Simulation summary

Cl6 Cs2 Mn1 Pd1 (space group R-3m) / r²SCAN+U+rVV10 / cell volume per atom: 25.6 Å^3/atom
C1 Cr3 Ge1 (space group Cmcm) / DFT (PBE) / cell volume per atom: 11.4 Å^3/atom
Ba1 Cu1 F7 Fe1 (space group Imma) / DFT (PBE) / cell volume per atom: 16.4 Å^3/atom [experiment: Ba1 Cu1 F7 Fe1 (Cc): volume = 13.19 Å³/atom (diffraction)]
Br3 Sb1 Sr3 (space group I4132) / HSEsol / cell volume per atom: 37.5 Å^3/atom
B2 C1 Nb1 Ni2 (space group I4/mmm) / DFT (PBE) / cell volume per atom: 9.8 Å^3/atom
C1 Sb3 Sc2 Zr3 (space group P63/mcm) / r2SCAN meta-GGA / cell volume per atom: 19.9 Å^3/atom
NaPO3 (space group P-1) / r²SCAN0 / cell volume per atom: 12.4 Å^3/atom [experiment: NaPO3 (P21/c): volume = 13.12 Å³/atom (diffraction)]
BaNiGe (space group Pnma) / DFT (PBE) / cell volume per atom: 25.6 Å^3/atom [experiment: volume = 25.03 Å³/atom (293 K, diffraction)]
O1 Ti3 (space group Immm) / DFT (PBEsol) / cell volume per atom: 13.2 Å^3/atom [experiment: O1 Ti3 (P-31c): volume = 13.72 Å³/atom (diffraction)]
NiPd2Cl6 (space group C2/m) / r²SCAN+U / cell volume per atom: 22.5 Å^3/atom
BaHgSn (space group P63/mmc) / r²SCAN+rVV10 / cell volume per atom: 33.4 Å^3/atom [experiment: volume = 33.17 Å³/atom (diffraction)]
In2WO6 (space group P42/mnm) / r2SCAN meta-GGA / cell volume per atom: 12.3 Å^3/atom
Ba1 Fe1 N1 (space group P4/nmm) / r²SCAN+rVV10 / cell volume per atom: 19.6 Å^3/atom
Ga1 Pa1 Rh2 (space group P63/mmc) / r2SCAN meta-GGA / cell volume per atom: 17.8 Å^3/atom
BaMnZnP2 (space group P42/mmc) / r2SCAN meta-GGA / cell volume per atom: 21.3 Å^3/atom
Al1 N3 Si1 Sr1 (space group P21) / r2SCAN meta-GGA / cell volume per atom: 12.2 Å^3/atom
Au1 Br1 I2 (space group P-1) / r²SCAN+rVV10 / cell volume per atom: 34.9 Å^3/atom
La2InSi2 (space group Pbam) / r2SCAN meta-GGA / cell volume per atom: 25.6 Å^3/atom
Br1 F1 Yb1 (space group P4/nmm) / r²SCAN+rVV10 / cell volume per atom: 19.3 Å^3/atom
Ce3PaSc2 (space group I41/amd), no spin / r2SCAN meta-GGA / cell volume per atom: 25.6 Å^3/atom
B1 Nb6 Si2 (space group P-62m) / DFT (PBE) / cell volume per atom: 15.7 Å^3/atom
orthorhombic barium chloride / r2SCAN meta-GGA / cell volume per atom: 29.6 Å^3/atom [experiment: volume = 29.24 Å³/atom (diffraction)]
RaNd2FeO5 (space group I4/mcm) / r²SCAN+U / cell volume per atom: 15.3 Å^3/atom
ScBC3 (space group Pbam) / DFT (PBE) / cell volume per atom: 8.9 Å^3/atom
Bi1 Ca1 Rh1 (space group Pnma) / r2SCAN meta-GGA / cell volume per atom: 23.1 Å^3/atom
Ba1 Be4 P4 Sr1 (space group P4/mmm) / r2SCAN meta-GGA / cell volume per atom: 17.5 Å^3/atom
Fe2 K1 Se2 (space group C2/m) / r2SCAN meta-GGA / cell volume per atom: 21.4 Å^3/atom
potassium difluorophosphate (space group P-4) / r2SCAN meta-GGA / cell volume per atom: 15.2 Å^3/atom [experiment: KPO2F2 (Pnma): volume = 15.87 Å³/atom (diffraction)]
Ca3 F4 Mn2 N2 (space group Pmmn) / r2SCAN meta-GGA / cell volume per atom: 13.6 Å^3/atom
strontium iron molybdate (space group P21/c) / r²SCAN+U / cell volume per atom: 12.3 Å^3/atom [experiment: Sr2FeMoO6 (I4/mmm): volume = 12.28 Å³/atom (diffraction)]
Sc2O2S (space group P-3m1) / r2SCAN meta-GGA / cell volume per atom: 13.5 Å^3/atom [experiment: Sc2O2S (P63/mmc): volume = 13.43 Å³/atom (diffraction)]
lithium chloride monoammoniate (space group Cmc21) / r²SCAN+rVV10 / cell volume per atom: 11.6 Å^3/atom